Formula, Space group, Case, Functional, Remark, Result, observed
In2O3, "Pbcn, orthorhombic", +0.75% uniaxial deformation along [010], CHGNet 0.3.0 (machine-learned potential), -, volume per atom 13 A^3/atom, unstrained In2O3 (R-3c): volume = 12.61 Å³/atom (diffraction)
SrAgRhH6, "F-43m, cubic", -, DFT-LDA, -, calculated bandgap energy 2.4 eV, -
Nb2PtPd, I4/mmm, on the lattice of Nb2PtNi, r2SCAN meta-GGA, -, in-plane ρ_0 × λ (⊥ c) 7.489 10⁻¹⁶ Ω m²; ρ_0λ along c 8.136 10⁻¹⁶ Ω m², -
MgScZr, P3m1, -, revTPSS, doubtful, Fermi velocity averaged over the Fermi surface 1.986 10⁵ m/s, -
FeCr2S4, "C2/m, monoclinic", under an applied pressure of 3 GPa, HSE06 hybrid DFT, -, volume per atom 13 A^3/atom, FeCr2S4 (Fd-3m) at ambient pressure: volume = 17.83 Å³/atom (diffraction)
SrNi2Ge, "P63/mmc, hexagonal", -, GGA-PBEsol, -, N(E) within ~0.2 eV of E_F 0.621 states/eV per atom, -
Cs2CaI2Cl2, I4/mmm, -, vdW-DF3-opt2, -, volume per atom 45 A^3/atom, -
Rb2NaInI2Cl2, "P2/m, monoclinic", -, HSE06 hybrid DFT, -, average distance between I and its 6 nearest neighbours 3.424 angstrom; average distance between Cl and its 6 nearest neighbours 3.416 angstrom, -
ScIn2N3, "P-3m1, trigonal", (0001)-plane biaxial strain: -1%, QSGW, -, calculated minimum vertical band gap 2.473 eV, -
Nb3HfCN3, I4mm, -, r2SCAN+D3(BJ), -, ΔH_f -1.3 eV/atom, -
Hf2V3Rh, R-3m, -, HSE06 hybrid DFT, doubtful: it includes the strain energy of another functional's geometry, ΔH_f -0.4 eV/atom, -
Be2SeTe, "I-42d, tetragonal", -, GGA-PBEsol, without LO-TO splitting, ω_max(Γ) 572 cm^-1, -
half-Heusler HfPtGe, "F-43m, cubic", +3.6% uniaxial deformation along [001], DFT-LDA, without LO-TO splitting, ω_max(Γ) 188 cm^-1, -
TiAsTe, "C2/m, monoclinic", -, HSE06 hybrid DFT, -, calculated bandgap energy 0.0 eV, -
ZrRhPtAu, "Pmmm, orthorhombic", -, RPA@r2SCAN, -, ΔH_f -0.8 eV/atom, -
BeZn3Te4, P-4m2, -, evGW@r2SCAN, -, calculated minimum vertical band gap 3.121 eV, -